DFT results

We ran GGA-PBEsol on AgIrCo (space group I4mm) (lattice fixed to that of CoNiAg) (remark: without LO-TO splitting) and found that its highest zone-center phonon is 303 cm⁻¹.

When AlGa$_3$InAs$_5$ (space group Imm2) is calculated with PET-OMat-S (machine-learned potential) (remark: without LO-TO splitting), the highest zone-center phonon is 360 cm⁻¹.

When Au3InSnBi (space group R3) (+3.6% shear strain between [11-20] and [1-100]) is calculated with PET-OMAD-S (machine-learned potential) (remark: without LO-TO splitting), the highest zone-center phonon is 154 cm⁻¹.

In experiments on MnTe (F-43m), the highest zone-centre phonon is 190 cm⁻¹ (film, 17 K, Raman scattering). We ran DFT-LDA on MnTe (space group P6$_3$mc) (lattice fixed to that of CdTe) (remark: without LO-TO splitting) and found that its highest zone-center phonon is 163 cm⁻¹.

We ran DFT-LDA on AlAgPdHf (space group F$\bar{4}$3m) (at a pressure of 10 GPa) (remark: without LO-TO splitting) and found that its highest zone-center phonon is 260 cm⁻¹.

When GeSi$_2$ (space group Imma) (-0.5% uniaxial deformation along [010]) is calculated with GGA-PBEsol (remark: without LO-TO splitting), the highest zone-center phonon is 497 cm⁻¹.

We ran r²SCAN on CdRbCs$_2$F$_6$ (space group C2/m) (remark: without LO-TO splitting) and found that its highest zone-center phonon is 412 cm⁻¹.

We ran HSE on L12 Pt$_3$Co (sheared by +1.2% between the [110] and [001] axes) (remark: without LO-TO splitting) and found that its highest zone-center phonon is 206 cm⁻¹.